DFT results

Crystal	Space group	System	Theory	Remark	Result	experiment
HfZrTiN$_{3}$	Imm2	-	r2SCAN	-	DOS within ~0.2 eV of E$_{F}$ 0.370 states/eV per atom	-
WSSe	P-3m1	-	LDA	-	calculated min. direct gap 1.700 eV	WSSe (alloy, P63/mmc): optical gap = 1.77 eV (1 layer, micro-photoluminescence peak)
ordered In$_{0.5}$Ga$_{0.5}$S$_{0.5}$Se$_{0.5}$	P3m1	two-dimensional crystal, 1 layer	LDA	-	electron effective mass m* 0.19 m0	-
CsAlO$_{2}$	Fd-3m	Hg substituting for Al, 1 in 8	PBE	-	average distance from the dopant site to its 4 nearest neighbors 2.194 Å; relative change in mean atomic volume 4.418 %	-
rutile SnO2	P42/mnm	(001) surface, 8.0 Å film	PBEsol	-	CBM depth below vacuum 5.86 eV	SnO2 (P42/mnm): electron affinity = 4.8 eV
AgInTe$_{2}$	P-4m2	-	MACE-MPA-0 (machine-learned potential)	-	Hill-averaged shear modulus G$_{H}$ 10.41 GPa; polycrystalline Young's modulus (Hill) 28.43 GPa; elastic stiffness c11 52.90 GPa; elastic stiffness c12 20.21 GPa; elastic stiffness c13 31.58 GPa; elastic stiffness c33 46.29 GPa	-
CuAlTe$_{2}$	R-3m	Zn substituting for Cu, 1 in 7	SCAN	doubtful: it includes the strain energy of another functional's geometry	ΔE$_{sub}$ -0.46 eV	-
ordered MgTe$_{0.5}$S$_{0.5}$	P-4m2	neutral Mg self-interstitial, 32-atom cell	HSE06	-	calculated widest gap in the density of states around E$_{F}$ 1.308 eV; calculated gap between the highest occupied and lowest unoccupied levels 0.776 eV	-
BaCP$_{2}$(10-10) slab	R-3m	7.5 Å film	PBE	-	ionization energy 4.17 eV	-
SnSSe	I4$_{1}$md	-	PBEsol	-	calculated min. direct gap 0.601 eV	-
TiAl	P-6m2	-	r2SCAN	-	lattice parameter a 2.870 Å; c 4.627 Å	-
Hf$_{2}$Ti$_{5}$N$_{7}$	P-1	neutral N vacancy (site 4 of 4), 28-atom cell	PBEsol	-	DOS within ~0.4 eV of E$_{F}$ 0.408 states/eV per atom	-
AgP$_{2}$VSe$_{6}$	C2	two-dimensional crystal, 2 layers	r2SCAN+D3(BJ)	doubtful: the cells may differ in a second way, such as a distortion that only some of them made, so their differences needn't come from the stated change	CBM depth below vacuum 4.96 eV	-
HfNbCN	R3m	neutral C-on-N antisite, 28-atom cell, from the pure elements	PET-OMAD-S (machine-learned potential)	-	E$_{form}$ 1.56 eV	-
ilmenite-type MgGeO$_{3}$	R-3	-	r2SCANh	-	calculated E$_{g}$ 5.24 eV	MgGeO3 (Pbca): optical gap = 5.68 eV (polycrystal, 295 K, diffuse reflectance)
In2Ga2SSe3	Cm	-	r2SCAN	doubtful: it includes the strain energy of another functional's geometry	enthalpy of formation -0.68 eV per atom	-
BeNi3Al2	Cmmm	-	MACE-MPA-0 (machine-learned potential)	without LO-TO splitting	maximum zone-center phonon frequency (no LO-TO splitting) 448 cm-1	-
zircon-type BNbO$_{4}$(110) slab	-	8.9 Å film	PBE0@PBE	-	ionization energy 9.49 eV	-
wolframite-type ScTaO$_{4}$(001) slab	-	10.2 Å film	PBE	-	CBM depth below vacuum 3.25 eV	-
stolzite (PbWO$_{4}$)	-	(001) surface plane, 6.1 Å film	PBEsol	doubtful: it includes the strain energy of another functional's geometry	γ$_{surf}$ 0.32 J/m2	-
K$_{6}$SO$_{5}$	P31m	-	PBE	-	maximum zone-centre vibrational frequency of the computational cell 763.5 cm-1	-
δ-WN(11-20) slab	-	8.5 Å film	PBEsol	-	nearest-neighbor distance averaged over all atoms 2.123 Å; extent of the slab's atomic coordinates along the surface normal 6.987 Å; shortest interatomic distance 2.084 Å	-
NaBiO$_{2}$(001) slab	P2$_{1}$/m	19.4 Å film	PBE	doubtful: the cells may differ in a second way, such as a distortion that only some of them made, so their differences needn't come from the stated change	nearest-neighbor distance averaged over all atoms 2.225 Å; extent of the slab's atomic coordinates along the surface normal 15.00 Å; shortest interatomic distance 2.107 Å	-
rock salt MgSe	Fm-3m	-	PBEsol+D3	-	cell volume per atom 19.8 A^3/atom	-
BaMn2As2	I4/mmm	neutral Ba vacancy, 25-atom cell	PBEsol	-	DOS within ~0.4 eV of E$_{F}$ 0.460 states/eV per atom; total spin moment m$_{s}$ of the cell 0.000 μB; max. atomic spin moment m$_{s}$ 2.998 μB	-
BiSbTe$_{3}$	-	Si substituting for Bi in a sheet, 25% Si	PBEsol+D3(BJ)	-	electron work function 4.80 eV	-
Zr2GeSiO8	I-4	-	r2SCAN+D3(BJ)	-	electron effective mass m* 2.38 m0	-
gamma-Y$_{2}$Si$_{2}$O$_{7}$(010) slab	-	16.2 Å film	PBE	-	CBM depth below vacuum 2.17 eV	-
Cu$_{3}$AlIn$_{2}$O$_{6}$(010) slab	C2/m	9.5 Å film	r2SCAN	doubtful: it includes the strain energy of another functional's geometry	γ$_{surf}$ 1.21 J/m2	-
Si$_{2}$CGe(11-20) slab	R3m	5.1 Å film	LDA	-	DOS within ~0.2 eV of E$_{F}$ 0.313 states/eV per atom	-
Ti$_{2}$NCl(11-20) slab	P-6m2	7.5 Å film	LDA	doubtful: it includes the strain energy of another functional's geometry	γ$_{surf}$ 1.50 J/m2	-
Si$_{3}$N$_{4}$	-	thin (0001)-oriented layer, about 7 Å thick, with As for the outermost N	PBE	-	ionization energy 5.32 eV	-